Calculations on AgP2 in P21/c with r2SCAN+rVV10 yield a bulk modulus B of 78 GPa.

With r2SCAN+rVV10, we obtain for orthorhombic Cl4 Li2 Mn1 in Cmmm a maximum magnetic moment on an individual atom of 4.42 μ_B, a μ_0M of 0.00 T and an energy of the lowest non-ferromagnetic order relative to the ferromagnetic state of -4 meV per magnetic atom.

Calculations on monoclinic Cr1 O3 V1 in P2_1/c with r2SCAN+U yield a calculated E_g (direct) of 0.81 eV.

With r2SCAN+rVV10, we obtain for rhombohedral In1 K1 S4 Sc2 in R-3m a D_calc of 3.43 g cm⁻³ and a cohesive energy of 4.81 eV/atom.

With r2SCAN, we obtain for TaFeP in F-43m a total magnetic moment per atom of 0.00 μB/atom.

With the Hubbard-I limit (on PBEsol, with multiplets scaled to measurement), we obtain for orthorhombic Al1 La1 Sm1 in Pnma an energy of the unoccupied 4f level above the Fermi level of 0.54 eV and a lanthanide valence in the Hubbard-I approximation of 3.

Calculations on monoclinic Br8 I4 Na3 Y3 in P2/m with PBE yield a ΔH_f of -1.66 eV/atom.

Calculations on trigonal I1 Mo1 Nb1 Te3 in P3m1 with r2SCAN+rVV10 yield a ΔH_f of -0.43 eV/atom.

Calculations on orthorhombic Fe1 Ir2 in Immm with r2SCAN yield a calculated energy band gap of 0.00 eV.

Calculations on trigonal Br6 Cs2 La1 Li1 in P-3m1 with r2SCAN+rVV10 yield a ΔH_f of -2.08 eV/atom.

Calculations on rhombohedral Hf3 Mn2 O8 in R-3m with PBE yield an atomic volume of 13.4 Å³/atom.

With PBE+U, we obtain for CaFeO3 in Pnma a D_calc of 4.32 g cm⁻³ and a DOS at E_F of 0.10 per eV per atom.

Calculations on hexagonal Cs1 Fe1 O4 Ti1 in P6_3 with r2SCAN+U yield a D_calc of 3.71 g cm⁻³.

With r2SCAN, we obtain for hexagonal B1 Co1 Mo1 in P-62m a D_calc of 8.99 g cm⁻³, an energy relative to the most stable decomposition products of 79 meV per atom, a cohesive energy of 5.82 eV/atom and a DOS at E_F of 0.56 per eV per atom.

With PBE, we obtain for cubic Al6 Er4 Pt7 in Im-3m a ΔH_f of -1.13 eV/atom.

With PBE, we obtain for hexagonal B1 Co1 V1 in P-62m a maximum magnetic moment on an individual atom of 0.54 μ_B, a μ_0M of 0.36 T, an absolute DOS spin polarization at E_F of 16 % and an energy of the lowest non-ferromagnetic order relative to the ferromagnetic state of 0.0 meV per magnetic atom.